{"compound": "monoclinic PtS2F2", "space_group": "No. 12", "method": "rev-vdW-DF2", "mean atomic volume [Å³/atom]": 19.3}
{"compound": "tetragonal Na2AgBiS4", "space_group": "No. 85", "system": "P-4 order with 33% unlike pairs", "method": "PET-OMAD-S (machine-learned potential)", "mean atomic volume [Å³/atom]": 22.4}
{"compound": "hexagonal Nb4GaC2P", "space_group": "No. 187", "system": "at 3 GPa", "method": "LDA+SOC", "DOS within ~0.2 eV of EF [states/eV per atom]": 0.371}
{"compound": "monoclinic C4S6", "space_group": "No. 14", "system": "-3% biaxial strain in the (010) plane", "method": "HSE06+D3", "first-shell S bond distance (max.) [Å]": 1.722, "lattice strain Δd/d0 of the (010) planes [%]": 3.812}
{"compound": "monoclinic YScN2", "space_group": "No. 5", "method": "MACE-MPA-0+D3(BJ) (machine-learned potential)", "remark": "without LO-TO splitting", "maximum zone-center phonon frequency (no LO-TO splitting) [cm⁻¹]": 627}
{"compound": "orthorhombic CoB", "space_group": "No. 62", "system": "+4.5% shear strain between [100] and [010]", "method": "GGA-PBEsol", "ΔE vs. the undeformed cell [meV per atom]": 8.542, "shear stress component [GPa]": 8.103}
{"compound": "tetragonal SrMnP", "space_group": "No. 129", "system": "at 3 GPa", "method": "DFT-LDA", "mean atomic volume [Å³/atom]": 19.5}
{"compound": "α-O", "space_group": "No. 12", "method": "HISS", "maximum site-projected spin moment [μ_B]": 0.661}
{"compound": "orthorhombic NiPt", "space_group": "No. 38", "method": "r2SCAN meta-GGA", "net magnetization [μB/atom]": 0.64, "expt.": "Ni0.5Pt0.5 (alloy, Fm-3m): saturation moment per atom = 0.22 μB (average moment per atom)"}
{"compound": "trigonal AgGaS2", "space_group": "No. 156", "system": "-3% uniaxial strain along [11-20]", "method": "HISS", "remark": "doubtful: the cells may differ in a second way, such as a distortion that only some of them made, so their differences needn't come from the stated change", "electron band mass [mₑ]": 0.54}
{"compound": "monoclinic C6FI2N3O6", "space_group": "No. 5", "system": "at 1 GPa", "method": "optB88-vdW", "calculated lowest direct bandgap [eV]": 1.684}
{"compound": "rhombohedral ZrTeHI", "space_group": "No. 160", "method": "HISS", "calculated E_gap [eV]": 2.07}
{"compound": "rhombohedral CdAg4As2", "space_group": "No. 166", "method": "DFT-LDA", "DOS within ~0.2 eV of EF [states/eV per atom]": 0.206}
{"compound": "CrIr2", "space_group": "C2/m", "method": "MACE-MPA-0 (machine-learned potential)", "arithmetic mean of the Voigt and Reuss shear moduli [GPa]": 170.7, "Hill Young's modulus EH [GPa]": 429.4, "polycrystalline Poisson's ratio ν (Hill average)": 0.258, "vL (polycrystal) [km s⁻¹]": 5.409, "polycrystalline shear wave velocity [km s⁻¹]": 3.090, "Debye temperature (elastic) [K]": 429.2}
{"compound": "tetragonal BaScSnF", "space_group": "No. 129", "method": "r2SCAN meta-GGA", "mean atomic volume [Å³/atom]": 27.7}
{"compound": "cubic MoBr3", "space_group": "No. 221", "method": "WC", "remark": "not the ground state; doubtful: the result may owe much to the strain of another method's geometry", "net magnetization [μB/atom]": 0.61}